Computed values

According to PBEsol, tetragonal MnCaB4C4 (space group P4/m, no. 83) has a net magnetization of 0.44 μB/atom.

At the WC level, tetragonal cesium lead iodide dibromide (space group P4/mmm, no. 123) shows a theoretical min. direct gap of 1.032 eV.

According to PBEsol, vacancy-ordered double perovskite Cs2SnCl6 (space group Fm-3m) (+1.6% uniaxial strain along [001]) (remark: without LO-TO splitting) has a highest Γ-point phonon frequency of 294 cm^-1. Experimentally, unstrained Cs2SnCl6 (vacancy-ordered double perovskite, Fm-3m) has a highest zone-centre phonon of 308 cm⁻¹ (powder, Raman spectroscopy).

According to RPBE+D4, trigonal ZnMg2O3 (space group P-3m1, no. 164) (uniaxial strain ε = -3.6% along [0001]) has an ε_s of 13.7.

According to PBEsol, a two-dimensional (2D) nanosheet of MoWS4 (in-plane uniaxial ε = +3%, ⊥ shortest lattice translation) has an E_vac − E_CBM of 4.19 eV.

According to revPBE, a sheet of ZrSnTe4 (+1% biaxial strain in its plane) has a workfunction of 5.26 eV.

According to PBE, tetragonal IrTiSi2 (space group P4/mmm, no. 123) has a bulk modulus B of 189 GPa.

At the r2SCAN level, fluorite thorium dioxide ((001) plane strained biaxially by +2%, remaining dimensions unchanged) shows an ε_s of 24.5. In the lab, unstrained ThO2 (Fm-3m) shows a static permittivity of 20.4 (295 K, infrared ellipsometry).